DFT results

According to PET-OMat-S (machine-learned potential), Ti2SrBaO6 in Pmm2 has a volume of 12.9 Å³/atom.

According to DFT (PBE), GaScN2 in R-3m has a hole mass (harmonic mean over directions) of 0.672 m_e.

At the PET-OMat-S (machine-learned potential) level, YZr2Ni3Al3 in Cm shows a volume of 16.7 Å³/atom.

According to DFT (PBEsol), monoclinic Gd2O3 has a lattice constant a of 14.00 Å, a lattice constant b of 3.543 Å, a lattice constant c of 8.694 Å, a density of 8.505 g/cm³, a mean distance to the nearest neighbour of 2.260 Å and a β of the conventional cell of 100.0 °. Measurements on it find a = 14.07, b = 3.57, c = 8.75 Å (monoclinic, powder XRD, on the paper's own axes) and a density of 8.298 g/cm³ (monoclinic).

At the DFT (PBE) level, Ni2Rh in P-3m1 shows a magnetic moment of 0.72 μB/atom.

According to PET-OMat-S (machine-learned potential), SnV6Sb in Pm-3 (+2% biaxial strain in the (110) plane) has a volume of 15.4 Å³/atom.

According to DFT (LDA), SnPbS2 in P4mm has a volume of 23.5 Å³/atom.

At the SevenNet-l3i5 (machine-learned potential) level, CdHg3Te4 in P-43m shows a shear modulus (Hill average) of 12.06 GPa, a Young's modulus (Hill average) of 32.33 GPa, an elastic constant C11 of 42.75 GPa, an elastic constant C12 of 29.18 GPa, an elastic constant C44 of 17.73 GPa and a Poisson's ratio (Hill average) of 0.340.

According to DFT (LDA), delta-TaN has a bulk modulus of 373 GPa. Experiment gives TaN (phase not stated) a bulk modulus of 288 GPa.

According to EAM (force field), Ni3Pt4Fe in P4mm (remark: without LO-TO splitting) has a highest zone-center phonon of 261 cm-1.

According to PBE+D3(BJ), CdI2-type PtSe2 (-2.25% biaxial strain in the (0001) plane, other dimensions held) has a theoretical band gap of 0.00 eV. As measured, PtSe2 (1T, P-3m1) has a band gap of 0.62 eV (film, bilayer, scanning tunneling spectroscopy).

At the rVV10 level, Sn3ZnO4 in P4mm shows a volume of 18.1 Å³/atom.